## MgAl2TiO6 (R3, No. 146), -1.2% strain applied along the [0001] axis
GW (G0W0 from HSE06) results
calculated direct gap Eg,dir: 6.502 eV

## beta′-MoO3
vdW-DF2 results
calculated direct gap Eg,dir: 1.719 eV
expt.: MoO3 (orthorhombic alpha-MoO3, Pnma): smallest direct gap = 3.2 eV (nanostructure, diffuse reflectance spectroscopy)

## NbIrSn (F-43m), +1.6% biaxial strain in the (001) plane, other dimensions held
HSE06 results
calculated direct gap Eg,dir: 1.738 eV

## Ba2Ag2SeTeBr2 (P4mm, No. 99)
LDA results
calculated direct gap Eg,dir: 1.063 eV

## Ca2TeCl2 (P-3m1, No. 164), same cell size and shape as Sr2TeCl2
HSE06 results
calculated direct gap Eg,dir: 3.661 eV

## Ag2MgGeSe2Te2 (C2)
HISS results
calculated direct gap Eg,dir: 1.430 eV
hole effective mass (harmonic mean over directions): 0.354 m0

## CsZnAs (P-6m2, No. 187)
LDA results
remark: doubtful: the gap is so narrow that the bands may be crossed or inverted
calculated direct gap Eg,dir: 0.185 eV